DFT results

Calculations on vacancy-ordered double perovskite K2SnBr6 (No. 225) (ε_biax = +1.6% in the (001) plane) with PBEsol (remark: doubtful) yield a harmonic mean of the directional hole effective masses of 1.030 m0. With LDA+SOC, we obtain for zinc-blende GaP (F-43m) a theoretical bandgap of 1.40 eV. In experiments on it, the band gap is 2.34 eV (zinc blende, 10 K). With HSE06@PBE, we obtain for InGaAl2N4 (No. 8) (+2.4% uniaxial deformation along [010], cell otherwise fixed) a theoretical direct band gap of 2.976 eV. Calculations on Sr2CrN3 (P-1) with PET-OMat-S (machine-learned potential) yield a volume per atom of 15.8 A^3/atom. When Sr2CrN3 (P-1) is measured, the volume is 15.60 Å³/atom (173 K, diffraction). Calculations on VTaGe2 (No. 166) with PBE yield a volume per atom of 17.1 A^3/atom. With BLYP, we obtain for Fe5W3 (No. 229) (in the unit cell of Mo5W3) an electronic DOS in a window of about ±0.2 eV centered on the Fermi energy of 1.003 states/eV per atom, a spin polarization near EF of 30.57 % and a highest spin moment of any atom of 2.797 μB. With r2SCAN+rVV10, we obtain for InGa3Se4 (No. 156) (ε_biax = +2% in the (0001) plane) a volume per atom of 26.3 A^3/atom. With PBEsol, we obtain for hexagonal TaB2 an electronic DOS in a window of about ±0.2 eV centered on the Fermi energy of 0.324 states/eV per atom, an average Fermi velocity of 8.889 10⁵ m/s, a GH of 214.8 GPa, an E_Hill of 526.2 GPa, a c11 of 625.7 GPa and a c12 of 148.4 GPa. In the lab, it shows a shear modulus of 228 GPa (powder) and a Young's modulus of 551 GPa (powder). With CHGNet 0.3.0 (machine-learned potential), we obtain for In3GaN4 (No. 8) (ε_biax = -1.2% in the (001) plane) a volume per atom of 14.8 A^3/atom. Calculations on ZrHfN2 (No. 123) (in the unit cell of ZrTiN2) with PBEsol yield a Debye temperature from elastic constants of 632.3 K. With PET-MAD-S 1.6 (machine-learned potential), we obtain for InSn (Cmme) (-1.5% biaxial strain in the (100) plane) a volume per atom of 26.5 A^3/atom. Calculations on SnSi3 (No. 156) (in the unit cell of GeSi3) with GFN1-xTB (tight binding) yield a c11 of 144.0 GPa, a c12 of 87.94 GPa, a c13 of 75.68 GPa, a c33 of 183.5 GPa and a c44 of -2.54 GPa. With SCAN, we obtain for FeB-type TiSi an electronic DOS in a window of about ±0.4 eV centered on the Fermi energy of 0.345 states/eV per atom. With PBEsol, we obtain for Ag3In4Sn (Pm) an electronic DOS in a window of about ±0.2 eV centered on the Fermi energy of 0.371 states/eV per atom. Calculations on rock-salt BaSe (No. 225) (+1.5% biaxial strain parallel to (001), zero out-of-plane strain) with GW (G0W0 from PBE) yield a theoretical bandgap of 3.07 eV. Measurements on unstrained BaSe (NaCl type, Fm-3m) find a band gap of 3.42 eV (single crystal, 2 K, indirect, X conduction band to Gamma valence band). With PBE, we obtain for SnPb2SeTe2 (Imm2) (remark: doubtful) a CBM effective mass of 0.31 m0.